{"compound": "NiAs-type SnAu", "method": "MACE-MPA-0 (machine-learned potential)", "volume per atom [Å^3/atom]": 23.8, "expt.": "volume 22.35 Å³/atom (diffraction)"}
{"compound": "Bi5SbTe6", "space_group": "P3m1", "method": "PBE+D3(BJ)", "volume per atom [Å^3/atom]": 33.4}
{"compound": "LiMoN2", "space_group": "R3m", "system": "+1% biaxial strain in the (10-10) plane", "method": "SevenNet-l3i5 (machine-learned potential)", "volume per atom [Å^3/atom]": 10.0}
{"compound": "ordered Hf0.5Zr0.25Ti0.25O2", "space_group": "P-42m", "method": "SevenNet-0 (machine-learned potential)", "volume per atom [Å^3/atom]": 11.0}
{"compound": "HgCd6PbSe8", "space_group": "Pm", "system": "biaxially strained by +1.5% in the (001) plane", "method": "DFT-LDA", "volume per atom [Å^3/atom]": 29.1}
{"compound": "ScAuSi", "space_group": "P-6m2", "system": "-1.5% biaxial strain in the (0001) plane", "method": "PET-MAD-S 1.6 (machine-learned potential)", "volume per atom [Å^3/atom]": 17.4, "expt.": "unstrained ScAuSi (P-6m2): volume 17.42 Å³/atom (diffraction)"}
{"compound": "ideal beta-cristobalite SiO2", "method": "GGA-PBEsol", "volume per atom [Å^3/atom]": 17.1, "expt.": "volume 15.04 Å³/atom (diffraction)"}
{"compound": "B6N5Sb", "space_group": "P-62m", "method": "DFT-LDA", "volume per atom [Å^3/atom]": 10.5}
{"compound": "Co4InGe", "space_group": "P-6m2", "method": "GGA-PBE", "volume per atom [Å^3/atom]": 12.9}
{"compound": "AuCd2", "space_group": "I4/mcm", "method": "PET-MAD-S 1.6 (machine-learned potential)", "volume per atom [Å^3/atom]": 20.7}
{"compound": "rock-salt CeSb", "system": "biaxially strained by +2% in the (001) plane", "method": "SevenNet-0 (machine-learned potential)", "volume per atom [Å^3/atom]": 33.4}
{"compound": "KLaTe2", "space_group": "R-3m", "method": "MACE-MPA-0 (machine-learned potential)", "volume per atom [Å^3/atom]": 40.1, "expt.": "volume 38.36 Å³/atom (diffraction)"}
{"compound": "ordered NbAs0.5P0.5", "space_group": "Imm2", "system": "biaxially strained by +0.5% in the (001) plane", "method": "GGA-PBE", "volume per atom [Å^3/atom]": 16.9}
{"compound": "ordered W0.125Mo0.875N", "space_group": "P2/m", "method": "GGA-PBE", "volume per atom [Å^3/atom]": 10.1}
{"compound": "TiSi2GeO8", "space_group": "P-1", "method": "PET-OMAD-S (machine-learned potential)", "volume per atom [Å^3/atom]": 8.8}
{"compound": "SbSn2", "space_group": "P2", "method": "PET-MAD-S 1.6 (machine-learned potential)", "volume per atom [Å^3/atom]": 28.1}
{"compound": "Pd4Fe", "space_group": "R-3m", "method": "EAM (force field)", "volume per atom [Å^3/atom]": 14.2}
{"compound": "Al2LuScO6", "space_group": "I-42m", "method": "GGA-PBEsol", "volume per atom [Å^3/atom]": 9.6}
{"compound": "rutile-type VF2", "system": "biaxially strained by +1% in the (001) plane", "method": "GGA-PBE", "volume per atom [Å^3/atom]": 12.9, "expt.": "unstrained VF2 (P42/mnm): volume 12.44 Å³/atom (diffraction)"}
{"compound": "2H-Si0.5Ge0.5", "system": "biaxially strained by +4.5% in the (0001) plane", "method": "SCAN", "volume per atom [Å^3/atom]": 22.8}
{"compound": "HfSi2N4", "space_group": "Cc", "method": "r²SCAN", "volume per atom [Å^3/atom]": 10.7}
{"compound": "AgPtLa2Ge2", "space_group": "P-6m2", "method": "GGA-PBEsol", "volume per atom [Å^3/atom]": 22.3}
{"compound": "Pb2BaSb2", "space_group": "Cmc21", "method": "GGA-PBEsol", "volume per atom [Å^3/atom]": 34.8}
{"compound": "wurtzite CdO", "space_group": "P63mc", "method": "GGA-PBE", "volume per atom [Å^3/atom]": 17.1, "expt.": "CdO (Fm-3m): volume 12.95 Å³/atom (diffraction)"}
{"compound": "ScYSi2O7", "space_group": "C2", "system": "biaxially strained by +1% in the (010) plane", "method": "PET-OMAD-S+D3(BJ) (machine-learned potential)", "volume per atom [Å^3/atom]": 12.0}
{"compound": "TiS2", "space_group": "P-3m1", "system": "[1-100] axis strained uniaxially by +1.2%", "method": "DFT-LDA", "volume per atom [Å^3/atom]": 17.4, "expt.": "unstrained TiS2 (P-3m1): volume 18.96 Å³/atom (diffraction)"}
{"compound": "Fe9Pt2Pd", "space_group": "P4/mmm", "system": "+4.5% biaxial strain in the (100) plane", "method": "GGA-PBE", "volume per atom [Å^3/atom]": 13.1}
{"compound": "C15 Ni2Hf", "space_group": "Fd-3m", "method": "GGA-PBEsol", "volume per atom [Å^3/atom]": 13.2, "expt.": "volume 13.72 Å³/atom (diffraction)"}
{"compound": "ordered Sc0.8Ga0.2N", "space_group": "C2/m", "method": "PET-MAD-S 1.6+D3(BJ) (machine-learned potential)", "volume per atom [Å^3/atom]": 10.8}
{"compound": "TiBaO2S", "space_group": "Pm", "system": "[010] axis strained uniaxially by -0.8%", "method": "GGA-PBE", "volume per atom [Å^3/atom]": 18.5}
{"compound": "CsCl-type AuLi", "space_group": "Pm-3m", "method": "GGA-PBE", "volume per atom [Å^3/atom]": 15.2}
{"compound": "RhLaGe3", "space_group": "I4mm", "system": "biaxially strained by -2.4% in the (110) plane", "method": "MACE-MPA-0 (machine-learned potential)", "volume per atom [Å^3/atom]": 19.8}